MgHg2Zn2S5 (space group C2221) by HSE06 -> calculated band gap 1.77 eV
CClF3 (space group Cmc21, No. 36) by rev-vdW-DF2 -> calculated band gap 6.54 eV
γ-GaSe (space group R3m, No. 160), at 1.5 GPa by DD-r2SCANH -> calculated band gap 1.92 eV [experimental value: GaSe (R3m) at ambient pressure: band gap = 2.0 eV]
ZnCd3Se4 (space group R3m, No. 160) by BEEF-vdW -> calculated band gap 0.52 eV
reidite (ZrSiO4) (space group I41/a) by DD-r2SCANH -> calculated band gap 6.88 eV [experimental value: ZrSiO4 (amorphous): band gap = 6.0 eV]
Zr2Ca2S3O3 (space group Fmm2, No. 42) by PBEsol -> calculated band gap 1.30 eV
Mo8Nb (space group I4/mmm, No. 139), +1% biaxial strain in the (001) plane by HSEsol -> calculated band gap 0.00 eV
Ni3RuCu3Mo (space group Cm, No. 8) by HSE06 -> calculated band gap 0.00 eV
LuLaP2 (space group Imma, No. 74) by WC -> calculated band gap 0.00 eV
InAlGa6As7Sb (space group Cm, No. 8), -1.5% uniaxial strain along [001], other dimensions held by HSE06 -> calculated band gap 1.17 eV
SnReTeS2Se (space group Cm, No. 8) by OFR2 -> calculated band gap 0.00 eV
CdMgSSe (space group R3m, No. 160) by HSE06 -> calculated band gap 2.19 eV
PtNi3SiGe (space group P-6m2) by MGGAC -> calculated band gap 0.00 eV
Hg4ZnBeS2Se4 (space group Cm, No. 8) by PBEsol (remark: doubtful: the gap is so narrow that the bands may be crossed or inverted) -> calculated band gap 0.08 eV
Y8C2BiP3 (space group Amm2, No. 38) by r2SCAN -> calculated band gap 0.00 eV
Fe3B (space group Pnma, No. 62) by HSE06 -> calculated band gap 0.00 eV
TiSn4S10 (space group P-3m1) by HSE06 -> calculated band gap 1.32 eV
HgZn2Te3 (space group Imm2) by HSE06 -> calculated band gap 1.44 eV
MgHg2SeTe2 (space group P3m1, No. 156) by PBE0 -> calculated band gap 1.13 eV
L12 SnPt3, -1% uniaxial strain along [111] by HSE12s -> calculated band gap 0.00 eV
WPbBa2O6 (space group C2/m, No. 12) by PBEsol -> calculated band gap 1.82 eV
SbBSe (space group R-3m, No. 166) by HISS -> calculated band gap 0.00 eV
Co3Ni2Cu2 (space group C2/m) by PBEsol+DMFT -> calculated band gap 0.00 eV
AlYO2S (space group P4mm, No. 99), -3.6% biaxial strain in the (001) plane by HSE06 -> calculated band gap 4.56 eV
TaN (space group P63/mmc, No. 194), on the lattice of HfN by PBEsol -> calculated band gap 0.00 eV [experimental value: unstrained TaN (ε, hexagonal, P-62m): band gap = 0 eV (a metal, no gap)]
Sn4PbO9 (space group C2, No. 5) by HSE12s -> calculated band gap 3.97 eV
Zr3MnO8 (space group R-3m, No. 166) by PBEsol+DMFT -> calculated band gap 2.06 eV
B1 CdO, -3% uniaxial strain along [001] by HSE06 (remark: doubtful) -> calculated band gap 0.78 eV [experimental value: unstrained CdO (Fm-3m): optical gap = 2.5 eV (direct)]
Ba4SbBr5 (space group C2/m, No. 12) by DD-RSH-CAM+SOC -> calculated band gap 3.06 eV
TaCo4Al3 (space group P4/mmm) by HISS -> calculated band gap 0.00 eV
W3Se2Te4 (space group P-6m2, No. 187) by HSEsol -> calculated band gap 0.73 eV
Zr2N2BrI (space group Pmm2, No. 25) by HSE06+D3(BJ) -> calculated band gap 2.36 eV